Calculated properties

With r2SCAN+rVV10, we obtain for BaCrF5 (P212121) a volume of 13.6 Å3/atom. With HSE06, we obtain for InB3O6 (Ibam) a volume of 9.2 Å3/atom. With r2SCAN+rVV10, we obtain for MoHoB4 (#55) a volume of 10.4 Å3/atom. With r2SCAN+rVV10, we obtain for GeSiTe3 (#148) a volume of 29.0 Å3/atom. With r²SCAN, we obtain for Ir3ErB2 (#191) a volume of 13.2 Å3/atom. In experiments on Ir3ErB2 (C2/m), the volume is 13.11 Å³/atom (diffraction). With r²SCAN, we obtain for Pt3Na2Sb (#166) a volume of 18.9 Å3/atom. Calculations on In16O24B (#1) (nonmagnetic calculation) with r²SCAN yield a volume of 13.3 Å3/atom. With r²SCAN, we obtain for Sr3Ga2O6 (R3c) a volume of 16.1 Å3/atom. With HSE06+D3, we obtain for CH5PO3N2 (P-1) a volume of 9.2 Å3/atom. In the lab, it shows a volume of 9.35 Å³/atom (296 K, diffraction). With HSE06, we obtain for SnMgAsP (#24) a volume of 26.2 Å3/atom. With HSEsol, we obtain for Ag23CuP8O32 (#82) a volume of 13.2 Å3/atom. Calculations on indium monoselenide (InSe) (#140) with r2SCAN+rVV10 yield a volume of 27.3 Å3/atom. Calculations on Be12Fe (#139) with r²SCAN yield a volume of 8.1 Å3/atom. With r²SCAN, we obtain for Sn23Rh36Y (#146) a volume of 17.9 Å3/atom. With r²SCAN, we obtain for ReAl8Cd15Ag8O32 (#1) a volume of 14.2 Å3/atom. Calculations on Sc2CS (P63/mmc) with r2SCAN+rVV10 yield a volume of 15.2 Å3/atom. Calculations on pyrochlore neodymium stannate with r²SCAN yield a volume of 13.6 Å3/atom. Calculations on Mo8ZrSc15O48 (#1) with r²SCAN yield a volume of 11.7 Å3/atom. Calculations on MnTaSi (#46) (nonmagnetic calculation) with r²SCAN yield a volume of 13.4 Å3/atom. Calculations on Ti3ZrCa4O12 (#2) with HSE06 yield a volume of 11.5 Å3/atom. Calculations on La6IrO12 (R-3) with r2SCAN+rVV10 yield a volume of 15.9 Å3/atom. Calculations on PbHf2 (#140) with r²SCAN yield a volume of 23.0 Å3/atom. Calculations on BiSr3N (#221) with r²SCAN yield a volume of 28.5 Å3/atom. With r2SCAN+rVV10, we obtain for SnZnNa2O4 (#7) a volume of 14.3 Å3/atom. Calculations on Ga2Sc6O (#164) with r2SCAN+rVV10 yield a volume of 18.4 Å3/atom. Calculations on rock salt rubidium iodide with r²SCAN yield a volume of 50.7 Å3/atom. In experiments on it, the volume is 49.47 Å³/atom (diffraction). With r²SCAN, we obtain for half-Heusler BiMgLi a volume of 25.9 Å3/atom. With r2SCANh, we obtain for Sr3SbBO3 (#194) a volume of 21.1 Å3/atom. With r²SCAN, we obtain for SmAg4Cd (F-43m) a volume of 20.2 Å3/atom. Calculations on HfHg7As16 (P1) with r2SCAN+rVV10 yield a volume of 24.1 Å3/atom. Calculations on pseudowollastonite-type strontium germanate (#15) with r²SCAN yield a volume of 16.0 Å3/atom. As measured, it has a volume of 15.91 Å³/atom (293 K, diffraction). With r2SCANh, we obtain for Sr3GeO5 (I4cm) a volume of 14.7 Å3/atom.